## AuNaCaGeS4 (No. 5), -4.5% biaxial strain parallel to (010)
r²SCAN results
volume: 22 A^3/atom

## HfYGe (No. 129)
r²SCAN results
volume: 23 A^3/atom

## AuRbCl4 (No. 15)
r²SCAN results
volume: 30 A^3/atom
expt.: volume = 29.33 Å³/atom (diffraction)

## ordered Cd0.75Zn0.25Te (No. 160)
SevenNet-l3i5 (machine-learned potential) results
volume: 35 A^3/atom